First-principles data

* hexagonal close-packed yttrium: PBE V/N 32.7 Å³/atom [lab value: volume 33.01 Å³/atom (diffraction)]
* lithium antimonide (Li3Sb) (space group Fm-3m), uniaxially strained by -1.6% along [110]: PBEsol harmonic average of the effective mass of holes over crystal directions 0.279 m_0, G_Hill 28.58 GPa, Young's modulus (Voigt–Reuss–Hill average) 67.40 GPa, E(ε) − E(0) 0.930 meV atom⁻¹, applied uniaxial stress (σ > 0 for tension) -1.058 GPa
* CsK3F4 (space group Pm-3m): PBE G_Hill 13.64 GPa, Young's modulus (Voigt–Reuss–Hill average) 34.90 GPa, max. Γ phonon freq. (computed cell) 221.5 cm^-1, mixing energy relative to CsF and KF in the Fm-3m structure 43.43 meV atom⁻¹, Poisson's ratio (Hill) 0.279, longitudinal wave velocity of the polycrystalline aggregate 3.841 km/s
* B1 lithium fluoride, P = 3 GPa: PBEsol average lattice thermal conductivity at 300 K 18.60 W/(m K), κ_l,avg (300 K, no isotope scattering) 18.76 W/(m K) [lab value: LiF (Fm-3m) at ambient pressure: thermal conductivity 0.113 W/(cm K) (single crystal, at 273 or 293 K)]
* YB6 (space group Pm-3m), +4.5% biaxial strain in the (001) plane, other dimensions held: LAK density of states within about 0.2 eV of the Fermi energy 0.130 states/eV per atom
* HgAlGaS4 (space group I-4): PBEsol speed of sound (shear waves, polycrystal) 2.245 km/s, elastic-constant Debye temperature T_D 264.8 K
* gamma-vanadium dihydride (space group Fm-3m): PET-OMAD-S (machine-learned potential) (remark: without LO-TO splitting) maximum zone-center phonon frequency (no LO-TO splitting) 1391 cm^-1
* ZrPdSi (space group F-43m): PBEsol lowest zone-centre optic mode frequency (negative when imaginary) 228.3 cm^-1, average lattice thermal conductivity at 300 K 25.55 W/(m K), κ_l,avg (300 K, no isotope scattering) 26.77 W/(m K)
* 2H-LiNbS2 (space group P63/mmc): PET-OMAD-S (machine-learned potential) stiffness matrix element C44 47.05 GPa, Poisson's ratio (Hill) 0.229, longitudinal wave velocity of the polycrystalline aggregate 5.848 km/s, speed of sound (shear waves, polycrystal) 3.468 km/s, elastic-constant Debye temperature T_D 459.9 K
* rutile tin dioxide (space group P42/mnm), +2.25% equibiaxial strain in (001): PET-MAD-S 1.6 (machine-learned potential) E(ε) − E(0) 11.42 meV atom⁻¹, ⟨σ_∥⟩ (tension positive) 6.455 GPa
* cadmium diarsenide (CdAs2) (space group I4122): PBEsol (remark: without LO-TO splitting) maximum zone-center phonon frequency (no LO-TO splitting) 253 cm^-1
* L12 zirconium trialuminide: r2SCAN room-temperature resistivity 10.1 μΩ cm [lab value: ZrAl3 (I4/mmm): resistivity 17 μΩ cm (293 K)]
* BAl2P3 (space group P3m1): HSE06@PBE computed band gap 1.69 eV
* tetragonal BaNi2As2 (space group I4/mmm): PBEsol c-axis resistivity scaling figure of merit (ρ_0λ) 22.52 10⁻¹⁶ Ω m²
* B2NP (space group P3m1), uniaxially strained by +2.4% along [1-100]: PBEsol speed of sound (shear waves, polycrystal) 7.516 km/s, elastic-constant Debye temperature T_D 1191 K
* WC-type niobium nitride (space group P-6m2): PET-OMAD-S (machine-learned potential) (remark: without LO-TO splitting) maximum zone-center phonon frequency (no LO-TO splitting) 540 cm^-1
* AlB2-type tantalum diboride (space group P6/mmm): PBEsol stiffness matrix element C13 212.2 GPa, stiffness matrix element C33 479.3 GPa, stiffness matrix element C44 235.1 GPa, orientationally averaged unscreened plasma frequency 9.227 eV, Drude ħω_p (ab-plane component) 9.114 eV, c-axis Drude plasma frequency 9.450 eV
* Ga2AlN3 (space group P3m1): PET-OMAD-S (machine-learned potential) average lattice thermal conductivity at 300 K 122.1 W/(m K), lattice thermal conductivity perpendicular to the c axis at 300 K 136.7 W/(m K), κ_L,c(300 K) 92.94 W/(m K), κ_l,avg (300 K, no isotope scattering) 134.6 W/(m K)
* Nb6SnPb (space group Pm-3): r2SCAN enthalpy of formation -0.10 eV atom⁻¹
* rocksalt strontium selenide (space group Fm-3m): GW (G0W0@PBE) computed band gap 3.48 eV [lab value: optical gap 3.73 eV (NaCl type, 300 K, absorption edge)]
* α-quartz beryllium fluoride (space group P3121): PBEsol (remark: doubtful) V/N 11.2 Å³/atom [lab value: volume 11.21 Å³/atom (100 K, diffraction)]
* zinc silicon nitride (ZnSiN2) (space group R-3m), +1.6% equibiaxial strain in (0001): PBEsol G_Hill 115.5 GPa, Young's modulus (Voigt–Reuss–Hill average) 296.1 GPa, E(ε) − E(0) 7.646 meV atom⁻¹, ⟨σ_∥⟩ (tension positive) 9.454 GPa, Poisson's ratio (Hill) 0.282
* rock-salt BaTe (space group Fm-3m), -0.75% uniaxial strain along [001]: PBE0@PBE computed band gap 2.82 eV
* cesium silver bismuth chloride double perovskite, P = 1 GPa: LDA harmonic average of the effective mass of holes over crystal directions 0.365 m_0
* VMoC (space group R3m): PBEsol enthalpy of formation -0.29 eV atom⁻¹
* GaBP2 (space group P3m1): PET-OMat-S (machine-learned potential) (remark: without LO-TO splitting) maximum zone-center phonon frequency (no LO-TO splitting) 685 cm^-1
* TiW2N3 (space group P-6m2): PBEsol lattice parameter along the a axis 2.851 angstrom, c-axis length 8.392 angstrom, ρ 12.86 g/cm3, average nearest-neighbor distance 2.145 angstrom
* layered LiRhO2: PBEsol (remark: doubtful) harmonic average of the effective mass of holes over crystal directions 3.671 m_0
* hcp rhenium, +1.2% equibiaxial strain in (0001): PET-OMAD-S (machine-learned potential) lowest zone-centre optic mode frequency (negative when imaginary) 112.9 cm^-1
* TiMo3 (space group P4/mmm): EAM (force field) G_Hill 103.8 GPa, Young's modulus (Voigt–Reuss–Hill average) 268.9 GPa, stiffness matrix element C11 360.9 GPa, stiffness matrix element C12 153.6 GPa, stiffness matrix element C13 151.6 GPa, stiffness matrix element C33 332.1 GPa
* Ta4As3P (space group C2): PBEsol average bond length from P to its 6 closest atoms 2.559 angstrom, average bond length from As to its 6 closest atoms 2.590 angstrom
* Li2Zn2AsP (space group P-4m2), 1:1 superlattice: LDA enthalpy of formation -0.54 eV atom⁻¹